Computed values

| Crystal | Symmetry | Case | Functional | Remark | Result | experiment |
|---|---|---|---|---|---|---|
| Bi3TeSe3 | P21/m | Sb substituting for Bi (next to 4 Se and 2 Te), 1 in 12 | DFT-PBEsol | - | electronic density of states near the Fermi level (within about 0.4 eV) 0.300 states/eV per atom | - |
| enargite-type Cu3SbS4 | - | substitutional Si impurity at the Cu site (SiCu) (site 1 of 2), 1 out of 12 | DFT (LDA) | - | electronic density of states near the Fermi level (within about 0.4 eV) 0.446 states/eV per atom | - |
| TiIrCo2 | P4/mmm | neutral Co-on-Ir antisite defect (CoIr), 32-site supercell | DFT-PBEsol | - | electronic density of states near the Fermi level (within about 0.4 eV) 1.211 states/eV per atom; spin polarisation near the Fermi level -2.04 %; total magnetic moment per cell 0.811 Bohr magnetons; maximum local spin moment 0.208 Bohr magnetons | - |
| Sn3Ge4Si5 | P1 | neutral Ge vacancy (VGe) (site 4 of 4), 24-site supercell | DFT-HSE06 | - | electronic density of states near the Fermi level (within about 0.4 eV) 0.153 states/eV per atom | - |
| Au2Zn3Sn2 | P63/mmc | - | MS0 | - | electronic density of states near the Fermi level (within about 0.4 eV) 0.312 states/eV per atom | - |
| MgLa2CBi | P4/mmm | substitutional Cd impurity at the Mg site (CdMg), 1 out of 6 | r2SCAN+SOC | - | electronic density of states near the Fermi level (within about 0.4 eV) 0.426 states/eV per atom | - |
| L12 TiPd3 | Pm-3m | Ta substituting for Ti, 1 in 8 | r2SCAN+D3(BJ) | doubtful | electronic density of states near the Fermi level (within about 0.4 eV) 0.972 states/eV per atom | - |
| diiron trioxide | R-3c | substitutional Br impurity at the O site (BrO), 1 out of 24 | SOGGA | - | electronic density of states near the Fermi level (within about 0.4 eV) 0.940 states/eV per atom; spin polarisation near the Fermi level -38.47 %; maximum local spin moment 3.577 Bohr magnetons | - |
| Sc3Pd2Al4 | P-6 | - | DFT-PBEsol | - | electronic density of states near the Fermi level (within about 0.4 eV) 0.444 states/eV per atom | - |
| Sc4Li2Al3Ga | Amm2 | - | r2SCAN+rVV10 | - | electronic density of states near the Fermi level (within about 0.4 eV) 0.689 states/eV per atom; mixing enthalpy with respect to P4/mbm Sc2LiGa2 and P4/mbm Sc2LiAl2 1.571 meV atom⁻¹ | - |
| Sc2CoGa | P4/mmm | neutral Sc-on-Co antisite defect (ScCo), 32-site supercell | DFT-PBEsol | - | electronic density of states near the Fermi level (within about 0.4 eV) 0.706 states/eV per atom; spin polarisation near the Fermi level 4.62 %; total magnetic moment per cell 2.757 Bohr magnetons; maximum local spin moment 0.642 Bohr magnetons | - |
| TiTaN | P3m1 | - | DFT-PBEsol | - | electronic density of states near the Fermi level (within about 0.4 eV) 0.337 states/eV per atom; Hill-averaged shear modulus GH 131.7 GPa; E_VRH 335.4 GPa; elastic modulus C11 453.3 GPa; elastic modulus C12 154.5 GPa; elastic modulus C13 136.2 GPa | - |
| UIr2Si2 | I4/mmm | - | DFT (LDA) | - | electronic density of states near the Fermi level (within about 0.4 eV) 1.492 states/eV per atom; maximum local spin moment 1.505 Bohr magnetons | UIr2Si2 (P4/nmm): ordered moment 0.1 μB (for U, neutron diffraction) |
| L10 AuCu | - | substitutional Ca impurity at the Cu site (CaCu), 1 out of 16 | DFT-PBEsol | - | electronic density of states near the Fermi level (within about 0.4 eV) 0.308 states/eV per atom | - |
| SnSi5C4Ge2 | Pmm2 | neutral Ge-on-Sn antisite defect (GeSn), 48-site supercell | HSEsol | - | electronic density of states near the Fermi level (within about 0.4 eV) 0.082 states/eV per atom | - |
| LaAg3Zn2 | P6/mmm | neutral Ag vacancy (VAg), 36-site supercell | optPBE-vdW | - | electronic density of states near the Fermi level (within about 0.4 eV) 0.583 states/eV per atom | - |
| Ti2CuAl3 | P3m1 | - | r2SCAN+rVV10 | - | electronic density of states near the Fermi level (within about 0.4 eV) 0.659 states/eV per atom | - |
| Mg7In2 | P-31m | - | WC | - | electronic density of states near the Fermi level (within about 0.4 eV) 0.396 states/eV per atom | - |
| Ti2MoNi | P4/mmm | - | DFT-PBEsol | - | electronic density of states near the Fermi level (within about 0.4 eV) 0.914 states/eV per atom | - |
| Ta5Nb3C8 | R-3m | substitutional O impurity at the C site (OC) (site 1 of 4), O doping level: 4.17% | MS0 | - | electronic density of states near the Fermi level (within about 0.4 eV) 0.314 states/eV per atom | - |
| Na2NiH4 | I4/mmm | substitutional Zn impurity at the Ni site (ZnNi), 1 out of 9 | DFT (LDA) | - | electronic density of states near the Fermi level (within about 0.4 eV) 0.150 states/eV per atom | - |
| Ge8Si5C3 | Cm | - | r2SCAN+rVV10 | - | electronic density of states near the Fermi level (within about 0.4 eV) 0.103 states/eV per atom | - |
| IrIn6 | P4/mmm | Cu substituting for Ir, 1 in 4 | DFT-r2SCAN | - | electronic density of states near the Fermi level (within about 0.4 eV) 0.444 states/eV per atom | - |
| CrMn2AuN | P2 | - | vdW-DF-cx | - | electronic density of states near the Fermi level (within about 0.4 eV) 0.836 states/eV per atom; maximum local spin moment 2.900 Bohr magnetons | - |